Computed values

Experiment gives W2C (P-31m) a Young's modulus of 444 GPa (polycrystal, extrapolated to zero porosity from the density dependence). r2SCAN gives ε-Fe2N-type ditungsten carbide a shear modulus of 175 GPa and an E of 451 GPa.
r²SCAN+U gives SrCo2F6 (P-31m, trigonal) a formation energy per atom of -2.97 eV per atom.